First-principles data

1. NbBiBa₂O₆ (#148): HSE06 hybrid DFT calculated energy band gap 3.1 eV [experiment: NbBiBa2O6 (double perovskite, R-3): band gap = 2.8 eV (film, 300 K, UV-vis-NIR absorption)]
2. Cs2GeXeF6 (I4/mmm): HSE06 hybrid DFT calculated energy band gap 7.8 eV
3. SnSrS₂ (#92): HSE06 hybrid DFT calculated energy band gap 0.8 eV
4. KSbB₂O₆ (#9): HSE06 hybrid DFT calculated energy band gap 5.0 eV